According to MACE-MPA-0+D3(BJ) (machine-learned potential), chalcopyrite GaLiTe₂ has a V/N of 28.7 Å3/atom. According to SevenNet-0 (machine-learned potential), Y2Pd12BiP (I4/mmm) has a V/N of 17.2 Å3/atom. According to GGA-PBEsol, Ag₃RhLi₄ (R3̄m, no. 166) has a V/N of 13.8 Å3/atom. According to r²SCAN, Rh₂V (I4/mmm, no. 139) has a V/N of 13.5 Å3/atom. At the GGA-PBEsol level, Ba2CoPtN (P4/mmm) (at 6 GPa) shows a V/N of 20.3 Å3/atom. According to r2SCAN+rVV10, ReNbSTe₃ (P3m1, no. 156) has a V/N of 24.1 Å3/atom. At the HSE level, HfSc₂MgO₆ (R3, no. 146) shows a V/N of 11.6 Å3/atom. According to HSE, Mg2CdZn2Se5 (I-4m2) (+2.4% uniaxial strain along [100]) has a V/N of 25.7 Å3/atom. At the PET-OMAD-S (machine-learned potential) level, In₄AgNi₃ (P4/mmm, no. 123) (P4/mmm order with 50% unlike pairs) shows a V/N of 16.0 Å3/atom. At the r²SCAN level, CO₂ (I4̄2d, no. 122) shows a V/N of 7.6 Å3/atom. Experiment gives CO2 (Pa-3) a volume of 14.82 Å³/atom (150 K, diffraction). According to revTPSS, Ca2ZrTiO6 (P4/mmm) has a V/N of 12.9 Å3/atom. At the r²SCAN level, GaIn₅N₂As₄ (Cm, no. 8) (-1% biaxial strain in the (010) plane) shows a V/N of 22.6 Å3/atom.